When ZnCO3 (R-3c) is measured, the volume is 9.39 Å³/atom (diffraction). With hybrid DFT (HSE06), we obtain for calcite-type zinc(II) carbonate an average volume per atom of 9.5 Å3/atom. Measurements on MnB4 (C2/m) find a volume of 7.33 Å³/atom (diffraction). Calculations on MnB₄ (manganese tetraboride) (space group P2₁/c, no. 14) with rVV10 yield an average volume per atom of 7.3 Å3/atom.